Within revPBE+D3, WB4 (tungsten tetraboride) (P63/mmc) is found to have an isotropic shear modulus of 233 GPa, an isotropic Young's modulus of 561 GPa, an isotropic Poisson's ratio of 0.203, an elastic constant C11 of 595 GPa, an elastic constant C12 of 134 GPa and an elastic constant C13 of 104 GPa.
rutile magnesium difluoride was studied in LDA, where its isotropic shear modulus equals 53.4 GPa, its isotropic Young's modulus equals 138 GPa, its isotropic Poisson's ratio equals 0.294, its elastic constant C11 equals 148 GPa, its elastic constant C12 equals 106 GPa and its elastic constant C13 equals 72.3 GPa. In the lab, MgF2 (P42/mnm) shows a shear modulus of 54.7 GPa (298 K, ultrasonic pulse superposition), a Young's modulus of 136 GPa (surface modulus of uncoated optical substrate), a Poisson's ratio of 0.269, a C11 of 138 GPa (single crystal), a C12 of 88 GPa (single crystal) and a C13 of 64.17 GPa (single crystal, 300 K).
Within LAK, rock salt caesium hydride is found to have an isotropic shear modulus of 7.01 GPa, an isotropic Young's modulus of 17.5 GPa, an isotropic Poisson's ratio of 0.245, an elastic constant C11 of 28.2 GPa, an elastic constant C12 of 3.0 GPa and an elastic constant C13 of 3.0 GPa.
Be3Al2Si6O18 (beryllium aluminium silicate) (P6/mcc) was studied in optB86b-vdW, where its isotropic shear modulus equals 72.4 GPa, its isotropic Young's modulus equals 191 GPa, its isotropic Poisson's ratio equals 0.317, its elastic constant C11 equals 290 GPa, its elastic constant C12 equals 125 GPa and its elastic constant C13 equals 117 GPa. In the lab, it shows a shear modulus of 78.8 GPa (beryl, single crystal, 298 K), a Poisson's ratio of 0.306 (beryl, single crystal, 298 K, sample of density 2.724 g/cm3, Hill average from single-crystal elastic constants, ultrasonic pulse), a C11 of 308.5 GPa (hexagonal, single crystal, 298 K), a C12 of 123.8 GPa (beryl, single crystal, 298 K) and a C13 of 118.5 GPa (hexagonal, single crystal, 298 K).
gray arsenic (R-3m) was studied in HSE06+D3, where its isotropic shear modulus equals 52.8 GPa, its isotropic Young's modulus equals 124 GPa, its isotropic Poisson's ratio equals 0.177, its elastic constant C11 equals 176 GPa, its elastic constant C12 equals 44.8 GPa and its elastic constant C13 equals 32.4 GPa. Measurements on it find a Young's modulus of 75.8 GPa, a C11 of 123.6 GPa (295 K, quoted from Pace et al.), a C12 of 19.7 GPa (α-As) and a C13 of 64.3 GPa (single crystal, ultrasonic pulse echo).
Within PBE+U, MgCr2O4 (magnesium chromite) (Cmcm) is found to have an isotropic shear modulus of 87.7 GPa, an isotropic Young's modulus of 226 GPa, an isotropic Poisson's ratio of 0.288, an elastic constant C11 of 354 GPa, an elastic constant C12 of 93.2 GPa and an elastic constant C13 of 61.9 GPa.
Within optB88-vdW, face-centered cubic iridium is found to have an isotropic shear modulus of 211 GPa, an isotropic Young's modulus of 525 GPa, an isotropic Poisson's ratio of 0.244, an elastic constant C11 of 569 GPa, an elastic constant C12 of 230 GPa and an elastic constant C13 of 230 GPa. When Ir (Fm-3m) is measured, the shear modulus is 210 GPa (fcc), the Young's modulus is 517 GPa, the Poisson's ratio is 0.26 (fcc, 293 K), the C11 is 580 GPa (single crystal, 300 K) and the C12 is 242 GPa (single crystal, 300 K).
BaV2O6·H2O (P212121) was studied in r2SCAN+D3, where its isotropic shear modulus equals 18.4 GPa, its isotropic Young's modulus equals 47.1 GPa, its isotropic Poisson's ratio equals 0.276, its elastic constant C11 equals 61.7 GPa, its elastic constant C12 equals 31.4 GPa and its elastic constant C13 equals 24.9 GPa.